Simulation summary

Calculations on CdSn5S6 [Pm] (+1.5% biaxial strain in the (010) plane) with optB88-vdW yield a calculated min. direct gap of 0.863 eV.

With r2SCAN, we obtain for diamond cubic Si [Fd-3m] a calculated min. direct gap of 2.756 eV. When it is measured, the smallest direct gap is 3.4 eV (298 K, at Γ).

With rSCAN, we obtain for BN [Fm-3m] a calculated min. direct gap of 6.492 eV. When BN (hexagonal (h-BN), P63/mmc) is measured, the smallest direct gap is 6.45 eV (film, doped, 300 K, photocurrent excitation spectroscopy).

Calculations on SnSi2Ge3 [I-4m2] (+1.5% biaxial strain in the (001) plane) with PBE0 yield a calculated min. direct gap of 1.230 eV.

Calculations on Bi₂In₂Se₃Te₃ [Cm, monoclinic] with r2SCAN yield a calculated min. direct gap of 0.450 eV.

Calculations on CuPt-type InAlP₂ with r2SCAN yield a calculated min. direct gap of 2.143 eV. In experiments on Al0.5In0.5P (alloy, F-43m), the smallest direct gap is 2.61 eV (film, 6e+17 carriers per cm³, p-type cladding layer in laser structure, photoreflectance).

With HSE06@PBE, we obtain for Ge₂SiN₄ [P2₁/m, monoclinic] (biaxial ε∥ = +2.4%, (001) plane) a calculated min. direct gap of 4.410 eV.

Calculations on Mo₂S₂SeTe [P3m1, trigonal] ([112̄0] axis strained uniaxially by +2%) with LDA yield a calculated min. direct gap of 0.480 eV.

With GW (G0W0 from PBE), we obtain for ScAl₃O₆ [R3, rhombohedral] (biaxial ε∥ = -1.5%, (0001) plane) a calculated min. direct gap of 8.429 eV.

Calculations on Al₂AsSb [P3m1, trigonal] (biaxial ε∥ = -3%, (0001) plane) with LDA yield a calculated min. direct gap of 0.397 eV.

Calculations on SnSSe [P3̄m1, trigonal] (biaxial ε∥ = +1.5%, (0001) plane) with LDA yield a calculated min. direct gap of 0.603 eV.

Calculations on Sc₄AlGaN₆ [C2/m, monoclinic] with r2SCAN yield a calculated min. direct gap of 1.340 eV.

With HSE06, we obtain for Pb2ZrTiO6 [P4mm] (-3% biaxial strain in the (001) plane, other dimensions held) a calculated min. direct gap of 3.467 eV.

Calculations on an atomically thin sheet of Hf₂TiSnS₈ (uniaxial strain of +1.5% in the sheet plane, transverse to the shortest primitive vector) with HSEsol yield a calculated min. direct gap of 1.740 eV.

Calculations on Zn3S2Se [I-4m2] (-1.5% biaxial strain in the (001) plane, other dimensions held) with PBEsol yield a calculated min. direct gap of 1.805 eV.

With PBE0@PBE, we obtain for an atomically thin sheet of SnPtS₂Se₂ (uniaxial strain of +0.5% in the sheet plane, transverse to the shortest primitive vector) a calculated min. direct gap of 2.686 eV.

With GW (G0W0 from PBE), we obtain for ZrNF [F4̄3m, cubic] ([001] axis strained uniaxially by +0.5%) a calculated min. direct gap of 4.956 eV.

Calculations on Ge₄Si [C2/m, monoclinic] with PW91 yield a calculated min. direct gap of 0.571 eV. Experimentally, Si0.2Ge0.8 (hexagonal (lonsdaleite, 2H) random alloy, P63/mmc) has a band gap of 0.57 eV (nanostructure, 4 K, photoluminescence).

Calculations on HfZrO₄ [Cmmm, orthorhombic] with GW (G0W0 from PBE) yield a calculated min. direct gap of 5.321 eV.

Calculations on LiNbO₃ [C2/m, monoclinic] ([010] axis strained uniaxially by -1.6%) with HSE06@PBE yield a calculated min. direct gap of 5.605 eV. Experiment gives unstrained LiNbO3 (R3c) a smallest direct gap of 4.0 eV (single crystal, 298 K, direct transition).

With GFN1-xTB (tight binding), we obtain for Ge₃Si₅ [Cm, monoclinic] ([100] axis strained uniaxially by +1.5%) a calculated min. direct gap of 0.537 eV.

Calculations on ScInO₃ [P6₃/mmc, hexagonal] (keeping the ScGaO₃ lattice) with PBE0 yield a calculated min. direct gap of 5.542 eV.

With LDA, we obtain for SrSnS₂ [P2₁/c, monoclinic] a calculated min. direct gap of 1.165 eV.

Calculations on Cu₂BrI [P3m1, trigonal] (keeping the Cu₂ClI lattice) with HSE03 yield a calculated min. direct gap of 2.025 eV.

With HSE06@PBE, we obtain for NaBiO₃ [C2/m, monoclinic] a calculated min. direct gap of 2.619 eV.

Calculations on ScPb2NbO6 [Amm2] (+2% biaxial strain in the (100) plane) with LDA yield a calculated min. direct gap of 2.739 eV. Measurements on unstrained ScPb2NbO6 (alloy, Pm-3m) find a band gap of 3.2 eV (optical absorption edge).

Calculations on Zn₃Ga₂O₆ [R3m, rhombohedral] with TPSS yield a calculated min. direct gap of 0.933 eV.

Calculations on Ga₂AlP₂Sb [Imm2, orthorhombic] with r2SCAN yield a calculated min. direct gap of 1.083 eV.

With PBEsol, we obtain for PbZnS2 [R3m] a calculated min. direct gap of 1.550 eV.

Calculations on SiO₂ [P1, triclinic] with HSE06@PBE yield a calculated min. direct gap of 7.543 eV. Measurements on SiO2 (P42/mnm) find an optical gap of 8.75 eV (single crystal, 290 K, optical absorption threshold).

With PW91, we obtain for CaNb₂O₆ [P4₂/mnm, tetragonal] (-3.6% (001) biaxial strain, out-of-plane dimension fixed) a calculated min. direct gap of 2.363 eV.

With GFN1-xTB (tight binding), we obtain for an atomically thin sheet of ZrMoSe₄ (remark: doubtful: the gap is so narrow that the bands may be crossed or inverted) a calculated min. direct gap of 0.174 eV.